GGA-PBE predicts that orthorhombic W₂MoSi₆ [C222] (remark: without LO-TO splitting) has a top zone-centre optical mode of 410 cm^-1.
HSE06 predicts that a (001)-oriented Ge-III surface (3.6-Å-thick slab passivated with hydrogen) has a valence band maximum below the vacuum level of 6.26 eV.
GGA-PBE gives a B-on-N substitution in trigonal TiMoN₂ [P3̄m1] (1/18 substitution) (remark: doubtful: it includes the strain energy of another functional's geometry) a substitution energy E_sub of 2.63 eV.
GGA-PBE gives rhombohedral Ti₂NP [R3̄m] (remark: without LO-TO splitting) a top zone-centre optical mode of 508 cm^-1.
rSCAN gives monoclinic LuTaO₄ [C2/m] a calculated electronic band gap of 4.27 eV.
GGA-PBE predicts that tetragonal Pb₄SnS₄Se [I4mm] has an a-axis length of 4.258 angstrom, a c lattice constant of 30.34 angstrom, a volumetric mass density of 6.971 g/cm3, a ⟨d_NN⟩ of 2.880 angstrom and a shortest interatomic distance of 2.747 angstrom.
LDA gives a Sb-on-Se substitution (next to 2 Hf and 1 Zr) in monoclinic Hf₂ZrSe₄Te₂ [C2/m] (8.33% Sb doping) an electronic DOS in a window of about ±0.4 eV centered on the Fermi energy of 0.296 states/eV per atom.
PET-OMat-S (machine-learned potential) predicts that Ta5Nb3C2N2 [Pm] has an E_f of -0.72 eV atom⁻¹.
GGA-PBE gives a (112̄0)-oriented rhombohedral FePd surface [R3̄m] (6.8 Å thick layer) (remark: doubtful: differences from other cells or methods may come from unequal k-meshes, smearings or other settings) a largest atomic spin magnetic moment of 3.048 μ_B.
rev-vdW-DF2 predicts that an ultrathin sheet of monoclinic AgCrP₂Se₆ [C2] (2 ML) has an energy of cleavage of 0.29 J m⁻².
revPBE predicts that the (100) surface of YFe2Si2 [I4/mmm] (7.8 Å film) (remark: doubtful) has an electronic DOS in a window of about ±0.2 eV centered on the Fermi energy of 1.225 states/eV per atom.
GGA-PBE predicts that hexagonal La₃ScGe₃ [P6̄m2] has a minimum optical phonon frequency ω_min at the Γ point (imaginary modes negative) of 63.70 cm^-1.
GGA-PBE predicts that a (0001)-oriented hexagonal Cu₃Sn surface [P6₃/mmc] (8.6 Å thick layer) has a work function of 4.41 eV.
GGA-PBEsol predicts that rhombohedral ScZnInO₄ [R3m] has an electron band mass of 0.25 m0.
MACE-MPA-0+D3(BJ) (machine-learned potential) predicts that a sheet of Bi2Sb2Se3Te3 [Pm] (2 layers) has an energy of cleavage of 0.44 J m⁻².
MACE-MPA-0 (machine-learned potential) gives trigonal PbSbAsO₆ [P312] a V/N of 14.3 Å3/atom.
PBE+D3(BJ) predicts that fcc Ca has a V/N of 40.1 Å3/atom. In the lab, it shows a volume of 43.93 Å³/atom (298 K, diffraction).
GGA-PBEsol predicts that the (11-20) surface of Zr2IrAuSn2 [R3m] (4.5 Å film) has a calculated electronic band gap of 0.15 eV.
GGA-PBEsol predicts that Li2TaNbO6 [R3] has an E_f of -2.76 eV atom⁻¹.
PET-MAD-S 1.6 (machine-learned potential) predicts that a Se-on-N substitution (site 1 of 3) in triclinic Ti₆CN₅ [P1̄] (1/10 substitution) has a substitution energy E_sub of 4.78 eV.
r²SCAN+D3(BJ) gives a neutral Al monovacancy (site 1 of 2) in rhombohedral ordered Ga₀.₅Al₀.₅As [R3m] (32-atom host supercell, chemical potentials taken from the elemental phases) (remark: doubtful: it includes the strain energy of another functional's geometry) a formation energy E_f of 4.53 eV.
PET-OMat-S (machine-learned potential) gives neutral Ga on the In site (site 2 of 4) in rhombohedral In₄Al₃GaSe₁₂ [R3] (40-atom host supercell, chemical potentials taken from the elemental phases) a formation energy E_f of 0.22 eV.
GGA-PBEsol predicts that a (100)-oriented tetragonal Mn₂Al₅ surface [P4/mbm] (13.2 Å thick layer) has a net magnetic moment μ of 0.65 μB/atom.
GGA-PBEsol gives a (111)-oriented L12 Ni₃Fe surface (6.0 Å thick layer) a ⟨d_NN⟩ of 2.436 angstrom, a slab thickness d between the centres of the outermost atoms of 3.985 angstrom and a shortest interatomic distance of 2.430 angstrom.